DFT results

| Compound | Symmetry | Case | Method | Remark | Result | lab value |
|---|---|---|---|---|---|---|
| IrPt3 intermetallic | P4/mmm | sheared by +3.6% between the [100] and [001] axes | rev-vdW-DF2 | - | D(E) averaged from about 0.2 eV below to about 0.2 eV above E_F 1.635 states/eV per atom; strain energy 7.274 meV per atom; τ_shear 4.296 GPa | - |
| L12 PdAu3 | Pm-3m | - | GGA-PBE | - | D(E) averaged from about 0.2 eV below to about 0.2 eV above E_F 0.346 states/eV per atom | - |
| Ti2CH | R-3m | - | GGA-PBEsol | - | D(E) averaged from about 0.2 eV below to about 0.2 eV above E_F 0.559 states/eV per atom; average band velocity magnitude at E_F 3.380 10⁵ m/s | - |
| TaRu2Co intermetallic | P4/mmm | - | rSCAN | - | D(E) averaged from about 0.2 eV below to about 0.2 eV above E_F 1.033 states/eV per atom; average band velocity magnitude at E_F 4.115 10⁵ m/s | - |
| HfNbSe2Te2 | - | sheet | GGA-PBE | - | D(E) averaged from about 0.2 eV below to about 0.2 eV above E_F 0.500 states/eV per atom | - |
| rock-salt BP | - | - | GGA-PBEsol | - | D(E) averaged from about 0.2 eV below to about 0.2 eV above E_F 0.375 states/eV per atom; average band velocity magnitude at E_F 10.99 10⁵ m/s; polycrystalline shear modulus in the Voigt-Reuss-Hill approximation 47.60 GPa; Young's modulus (Voigt–Reuss–Hill average) 130.6 GPa; stiffness matrix element C11 218.6 GPa; stiffness matrix element C12 145.3 GPa | BP (F-43m): shear modulus 136 GPa, Young's modulus 324 GPa |
| MnFeCo3Ni3 | P-4m2 | +2% biaxial strain in the (001) plane | revTPSS | - | D(E) averaged from about 0.2 eV below to about 0.2 eV above E_F 0.942 states/eV per atom; spin polarization near the Fermi level -39.83 %; highest spin moment of any atom 3.115 μ_B | - |
| SrVBi2 intermetallic | I4/mmm | - | GGA-PBEsol | - | D(E) averaged from about 0.2 eV below to about 0.2 eV above E_F 0.570 states/eV per atom; spin polarization near the Fermi level 43.13 %; highest spin moment of any atom 2.512 μ_B | - |
| VMn | Pm-3m | - | WC | doubtful | D(E) averaged from about 0.2 eV below to about 0.2 eV above E_F 0.334 states/eV per atom | - |
| As2 Ga1 In2 N1 | Imm2 | - | PW91 | - | D(E) averaged from about 0.2 eV below to about 0.2 eV above E_F 0.080 states/eV per atom | - |
| NaCr2S4 | P2/m | - | r²SCAN | - | D(E) averaged from about 0.2 eV below to about 0.2 eV above E_F 0.452 states/eV per atom; spin polarization near the Fermi level 87.94 %; highest spin moment of any atom 2.645 μ_B | - |
| B2 VRu | Pm-3m | - | LAK | - | D(E) averaged from about 0.2 eV below to about 0.2 eV above E_F 1.488 states/eV per atom; average band velocity magnitude at E_F 3.148 10⁵ m/s | - |
| ordered Sn0.2Si0.8 | C2/m | - | LDA | - | D(E) averaged from about 0.2 eV below to about 0.2 eV above E_F 0.199 states/eV per atom | - |
| Ru2FeSn intermetallic | Fm-3m | - | r²SCAN | - | D(E) averaged from about 0.2 eV below to about 0.2 eV above E_F 0.462 states/eV per atom; average band velocity magnitude at E_F 4.561 10⁵ m/s; spin polarization near the Fermi level 19.44 %; highest spin moment of any atom 3.351 μ_B | ordered moment 3.16 μB (for Fe, 15 K, neutron powder diffraction) |
| FeCoGa2 intermetallic | P4/mmm | -1.2% uniaxial deformation along [110] | GGA-PBE | - | D(E) averaged from about 0.2 eV below to about 0.2 eV above E_F 0.725 states/eV per atom; average band velocity magnitude at E_F 2.708 10⁵ m/s; spin polarization near the Fermi level -56.33 %; highest spin moment of any atom 0.584 μ_B | - |
| SrAl4 intermetallic | I4/mmm | -0.8% (100) biaxial strain | r²SCAN | - | D(E) averaged from about 0.2 eV below to about 0.2 eV above E_F 0.229 states/eV per atom; strain energy 0.942 meV per atom; half-trace of the in-plane stress tensor (compression negative) -0.894 GPa | - |
| NbP (niobium phosphide) | P6_3/mmc | - | MS2 | - | D(E) averaged from about 0.2 eV below to about 0.2 eV above E_F 0.646 states/eV per atom; average band velocity magnitude at E_F 3.489 10⁵ m/s | - |
| YNb3C3 (yttrium niobium carbide) | P-6m2 | (0001) in-plane biaxial strain of +3%, no out-of-plane cell relaxation | WC | - | D(E) averaged from about 0.2 eV below to about 0.2 eV above E_F 1.066 states/eV per atom | - |
| RuCoSi4 (ruthenium cobalt silicide) | P4/mmm | - | AM05 | - | D(E) averaged from about 0.2 eV below to about 0.2 eV above E_F 0.411 states/eV per atom | - |
| LuIn3 intermetallic | Pm-3m | -1.2% (001) biaxial strain | LDA | - | D(E) averaged from about 0.2 eV below to about 0.2 eV above E_F 0.415 states/eV per atom | - |
| ordered EuGa0.5Al1.5 | R-3m | - | LDA | doubtful | D(E) averaged from about 0.2 eV below to about 0.2 eV above E_F 1.030 states/eV per atom; spin polarization near the Fermi level 57.30 % | - |
| SrPdGa3 intermetallic | Cmcm | +1% uniaxial deformation along [100] | LDA | - | D(E) averaged from about 0.2 eV below to about 0.2 eV above E_F 0.314 states/eV per atom | - |
| Mo3Ru3P2 (molybdenum ruthenium phosphide) | Pm | - | r²SCAN | - | D(E) averaged from about 0.2 eV below to about 0.2 eV above E_F 0.660 states/eV per atom | - |
| C1 Si1 Ti2 | R-3m | - | r²SCAN | - | D(E) averaged from about 0.2 eV below to about 0.2 eV above E_F 0.450 states/eV per atom; average band velocity magnitude at E_F 4.337 10⁵ m/s | - |
| AuCu3-type YSn3 | Pm-3m | fixed YIn3 cell | r²SCAN | - | D(E) averaged from about 0.2 eV below to about 0.2 eV above E_F 0.504 states/eV per atom; average band velocity magnitude at E_F 7.925 10⁵ m/s; polycrystalline shear modulus in the Voigt-Reuss-Hill approximation 23.47 GPa; Young's modulus (Voigt–Reuss–Hill average) 64.04 GPa; stiffness matrix element C11 94.27 GPa; stiffness matrix element C12 70.89 GPa | - |
| L12 Ag3In | - | 10 GPa | GGA-PBEsol | doubtful | D(E) averaged from about 0.2 eV below to about 0.2 eV above E_F 0.269 states/eV per atom | - |
| C1 Ge1 Si2 | Pmn2_1 | - | GGA-PBE | - | D(E) averaged from about 0.2 eV below to about 0.2 eV above E_F 0.108 states/eV per atom | - |
| RuAs | P63/mmc | - | AM05 | - | D(E) averaged from about 0.2 eV below to about 0.2 eV above E_F 0.713 states/eV per atom; average band velocity magnitude at E_F 4.386 10⁵ m/s | - |
| Fe6Ga2C (iron gallium carbide) | P4/mmm | (100) in-plane biaxial strain of -3.6%, no out-of-plane cell relaxation | GGA-PBEsol | - | D(E) averaged from about 0.2 eV below to about 0.2 eV above E_F 0.916 states/eV per atom; spin polarization near the Fermi level -31.64 %; highest spin moment of any atom 2.083 μ_B; half-trace of the in-plane stress tensor (compression negative) -21.40 GPa | - |
| Ni | Fm-3m | - | rSCAN | - | D(E) averaged from about 0.2 eV below to about 0.2 eV above E_F 1.386 states/eV per atom; average band velocity magnitude at E_F 3.300 10⁵ m/s; spin polarization near the Fermi level -79.82 %; highest spin moment of any atom 0.755 μ_B | ordered moment 0.6 μB (for Ni, reduced to saturation at 0 K) |
| TlBiMo2O6 (thallium bismuth molybdenum oxide) | Pmm2 | (100) in-plane biaxial strain of +3%, no out-of-plane cell relaxation | rev-vdW-DF2 | - | D(E) averaged from about 0.2 eV below to about 0.2 eV above E_F 0.335 states/eV per atom; half-trace of the in-plane stress tensor (compression negative) 10.22 GPa | - |
| InAl2N2As | I-4m2 | on the lattice of GaAl2N2As | rev-vdW-DF2 | - | D(E) averaged from about 0.2 eV below to about 0.2 eV above E_F 0.156 states/eV per atom | - |